First-principles data

Compound	Symmetry	Method	Result	experiment
orthorhombic BaYNiS3	Cmcm	HSE06	calculated minimum direct band gap 1.28 eV	-
rhombohedral ScIn2CrS6	R3	HSE06	calculated minimum direct band gap 2.46 eV	-
K2CdSi	Cmcm	HSE06	calculated minimum direct band gap 0.75 eV; calculated band gap in the presence of spin-orbit coupling 0.42 eV	-
tetragonal Zr4O5N2	I4cm	HSE06	calculated minimum direct band gap 3.75 eV; calculated band gap in the presence of spin-orbit coupling 3.59 eV	-
tetragonal LaOS	I4/mmm	HSE06	calculated minimum direct band gap 3.05 eV; calculated band gap in the presence of spin-orbit coupling 2.99 eV	LaOS (Cmce): band gap 2.56 eV (powder, diffuse reflectance)
monoclinic Np2NCl3	C2/m	HSE06	calculated minimum direct band gap 1.69 eV	-
SiO2	R-3	HSE06	calculated minimum direct band gap 7.57 eV; calculated band gap in the presence of spin-orbit coupling 7.44 eV	SiO2 (P42/mnm): optical gap 8.75 eV (single crystal, 290 K, optical absorption threshold); SiO2 (amorphous): band gap 8.9 eV (approximate)
orthorhombic YbAl3AmO7	Cmm2	HSE06	calculated minimum direct band gap 0.15 eV	-